Within r2SCAN+U, Ca₁₂Fe₈Zr₈Si₃CO₄₈ in I4̄ is found to have a K_0 of 131 GPa.
The (1 1 2) facet of Ag₁₆GaAl₁₅Te₈Se₂₄ in P1 was studied in DFT (r2SCAN), where its surface energy per unit area equals 0.37 J/m2.
Within hybrid DFT (HSE06), Mg₃CdSe₄ in P4̄3m is found to have a calculated direct gap E_g^dir of 3.03 eV.
CsCu3Te3 in Cmcm was studied in DFT (r2SCAN), where its magnetic moment equals 0.00 μB per atom.
The (0 0 1) facet of ZrCo₂B₂ in I4/mmm was studied in RPBE, where its RPBE-calculated hydrogen adsorption energy ΔE_H* equals -0.37 eV, its RPBE-calculated nitrogen adsorption energy ΔE_N* equals -1.98 eV and its hydrogen adsorption energy minus nitrogen adsorption energy calculated with the RPBE functional equals 1.61 eV.
Ba₅Nb₂O₉(O₂) in C2/c was studied in DFT (r2SCAN), where its magnetic moment equals 0.00 μB per atom.
The (2 0 1̄) facet of HfTa₃N₆ in P2₁/m was studied in DFT (r2SCAN), where its vacuum work function equals 4.00 eV.
LuNi5 in P6/mmm was studied in DFT (r2SCAN), where its average volume per atom equals 12.9 Å3/atom. In experiments on it, the volume is 13.39 Å³/atom (diffraction).
Al₂CTe in I4̄2d was studied in DFT (r2SCAN), where its E_f equals -0.26 eV atom⁻¹.
Within DFT (r2SCAN), SrAl₅ in P6/mmm is found to have an E_f of -0.15 eV atom⁻¹.
Within r2SCAN (on a learned potential's structures, which DFT didn't relax again where its forces were small, with any size correction from that potential's own relaxations), LiMg₆GaO₈ in P4/mmm is found to have an E_m (Cu_i, lowest-barrier path) of 2.048 eV.
VIr₃ in Pm3̄m was studied in r2SCAN with the RPA's correction, where its mean energy of a vacancy set including the random-phase approximation correction equals 2.78 eV.
Ca8CrMo15O32 in C2/m was studied in r2SCAN+U, where its calculated band gap E_g equals 2.86 eV.
Within the study of adsorption in BEEF-vdW (on RPBE's structures), the (0 6 1) facet of Mn₃Al₂B₂ in Cmmm is found to have a standard deviation of the oxygen adsorption energy over the BEEF-vdW ensemble of 0.29 eV, a BEEF-vdW ensemble standard deviation of the OOH adsorption energy of 0.31 eV and a BEEF-vdW ensemble uncertainty in the adsorption energy difference between O and OOH of 0.34 eV.
Within HSE06 with spin-orbit coupling, TlNiS in P2₁/c is found to have a HSE06 direct–fundamental gap difference including SOC of 0.20 eV and a spin–orbit lowering of the HSE06 gap E_g of 0.05 eV.
Within hybrid DFT (HSE06), AgTe in Pnma is found to have a calculated direct gap E_g^dir of 0.87 eV. In the lab, AgTe (Pnma) shows a band gap of 0.73 eV (orthorhombic).
The (100) surface of Bi2S3 in Pnma was studied in band alignment (HSE06, as a correction to r2SCAN+rVV10), where its HSE06 driving force for photocatalytic H₂ evolution at pH 7 equals -0.12 eV, its VBM offset below the O₂/H₂O redox level at pH 7 (HSE06) equals 0.75 eV and its limiting overpotential available for splitting neutral water on the most stable crystal face at the HSE06 level equals -0.12 eV.
The (0 1 0) facet of CuAlTeS in Cc was studied in r2SCAN+rVV10, where its surface energy per unit area equals 0.55 J/m2.
Within hybrid DFT (HSE06), Ba₁₇MnCr₁₂S₃₆ in P1 (remark: the magnetic order is undecided) is found to have a magnetic moment of 0.02 μB per atom.
LaPd₂Ga₃ in P6/mmm was studied in DFT-PBEsol, where its average volume per atom equals 17.9 Å3/atom. Measurements on it find a volume of 18.29 Å³/atom (diffraction).
Li2Cr3SbO8 in P63mc was studied in r2SCAN+U, where its K_0 equals 164 GPa.
Within hybrid DFT (HSE06), Sr₃Ga₃N₅ in P1̄ is found to have a calculated band gap E_g of 2.56 eV.
LaAuCd in P6̄2m was studied in DFT (r2SCAN), where its magnetic moment equals 0.00 μB per atom.
Within DFT (r2SCAN), Co at an interstitial site (Coᵢ) in Y₂HfN₃ in Immm (remark: with the framework broken) is found to have an interstitial cobalt binding energy of -4.89 eV.